Calculated properties

crystal & space group & case & theory & remark & result & measured \\
\hline
1T-HfTe2 & P-3m1 & - & vdW-DF2 & - & longitudinal wave velocity v$_{l}$ 2.47 km/s; transverse sound velocity v$_{t}$ 1.45 km/s; T$_{D}$ 135 K & - \\
Ag$_{2}$KSbS$_{4}$ & #121 & - & HSE06 hybrid DFT & - & formation enthalpy -0.5 eV per atom & - \\
rutile NiF$_{2}$ & - & - & RPBE & - & formation enthalpy -1.7 eV per atom & formation enthalpy = -651.5 kJ/mol (298 K) \\
rhombohedral CsGeBr$_{3}$ & - & - & rVV10 & - & theoretical direct gap E$_{g}$^dir 0.90 eV & - \\
Pt2B & P63/mmc & - & BEEF-vdW & - & formation enthalpy -0.2 eV per atom & - \\
CeOs4P12 & Im-3 & - & optB88-vdW & - & net magnetization 0.0 Bohr magnetons per atom & - \\
Co$_{3}$O$_{4}$ & #227 & - & vdW-DF-cx & - & elastic tensor component C$_{33}$ 317 GPa; elastic tensor component C$_{44}$ 87.7 GPa; elastic tensor component C$_{66}$ 87.7 GPa & - \\
hexagonal WC & P-6m2 & - & BEEF-vdW & - & G$_{iso}$ 282 GPa; effective isotropic Young modulus Y 679 GPa; ν$_{iso}$ 0.204; elastic tensor component C$_{11}$ 699 GPa; elastic tensor component C$_{12}$ 228 GPa; elastic tensor component C$_{13}$ 165 GPa & shear modulus = 282 GPa (hexagonal), Young's modulus = 710 GPa, Poisson's ratio = 0.22 (298 K), C11 = 720 GPa (single crystal), C12 = 254 GPa (single crystal), C13 = 267 GPa (single crystal) \\
AlCr$_{2}$C MAX phase & - & - & rVV10 & - & cell volume per atom 11 Å^3/atom & - \\
α-InCl & - & - & PET-OMat (a learned potential that was trained on PBE), at its own relaxed structure and not DFT's & - & cell volume per atom 31 Å^3/atom & volume = 29.56 Å³/atom (diffraction) \\
BiAgCs$_{2}$Br$_{6}$ & #225 & - & r²SCAN+rVV10 & - & E$_{coh}$ 2.92 eV per atom & - \\
EuMnO3 & Pnma & - & HSEsol & - & cell volume per atom 11 Å^3/atom & volume = 11.67 Å³/atom (diffraction) \\
K2Ce(PO4)2 & I41/amd & - & vdW-DF2 & - & cell volume per atom 17 Å^3/atom & volume = 15.86 Å³/atom (diffraction) \\
Na2Ga2GeS6 & Fdd2 & on the r2SCAN structure & CAM-B3LYP & - & theoretical energy gap 6.6 eV & band gap = 3.29 eV (orthorhombic) \\
Zn$_{2}$P$_{2}$S$_{6}$ & #12 & - & vdW-DF3-opt2 & - & cell volume per atom 20 Å^3/atom & - \\
farringtonite Mg$_{3}$P$_{2}$O$_{8}$ & #14 & - & HSE06 hybrid DFT & - & formation enthalpy -2.8 eV per atom & formation enthalpy = -3780 kJ/mol (powder, 298 K, tabulated thermochemical value) \\
Bi$_{2}$Ba$_{3}$TeO$_{9}$ & #165 & based on the r2SCAN crystal structure & r²SCAN with independent particles and HSE06's gap, where absorption reaches 1 per μm & by direct transitions alone, 0.28 eV above the indirect gap & theoretical optical gap E$_{opt}$ 3.38 eV & - \\
hcp Tc & - & - & revPBE+D3 & - & elastic tensor component C$_{33}$ 606 GPa; elastic tensor component C$_{44}$ 146 GPa; elastic tensor component C$_{66}$ 146 GPa & - \\
AgCs$_{2}$SbCl$_{6}$ double perovskite & #225 & - & rVV10 & - & unit-cell edge length a 10.724 Å & a = 10.713 Å (powder X-ray diffraction) \\
zircon-type VHoO$_{4}$ & - & - & BEEF-vdW & - & elastic tensor component C$_{33}$ 291 GPa; elastic tensor component C$_{44}$ 45.3 GPa; elastic tensor component C$_{66}$ 21.4 GPa & C33 = 310.5 GPa, C44 = 48.5 GPa, C66 = 16.1 GPa \\
CdCl$_{2}$ & #166 & - & r2SCAN meta-GGA & - & E$_{coh}$ 2.58 eV per atom & cohesive energy = 177.6 kcal/mol (298 K) \\
Al$_{2}$Ce & #227 & - & rev-vdW-DF2 & - & unit-cell edge length a 7.929 Å & a = 8.04 Å (C15 (Cu2Mg type)) \\
MoAg$_{2}$O$_{4}$ & #227 & - & PBE+D3 & D3 may have made this false & cell volume per atom 14 Å^3/atom & volume = 14.45 Å³/atom (298 K, diffraction) \\
TiCu$_{3}$LiS$_{4}$ & #215 & based on the r2SCAN crystal structure & mBJ & - & theoretical direct gap E$_{g}$^dir 1.97 eV & - \\